Computed values

B1 ZnO, under biaxial strain of -1% in the (001) plane
functional: DFT-LDA
cell volume per atom: 9.3 Å³ per atom
measured: unstrained ZnO (P63mc): volume 11.90 Å³/atom (293 K, diffraction)

Ni₃Pd₃GeSi₂ [P-6, hexagonal], 16 GPa
functional: GGA-PBEsol
cell volume per atom: 11.8 Å³ per atom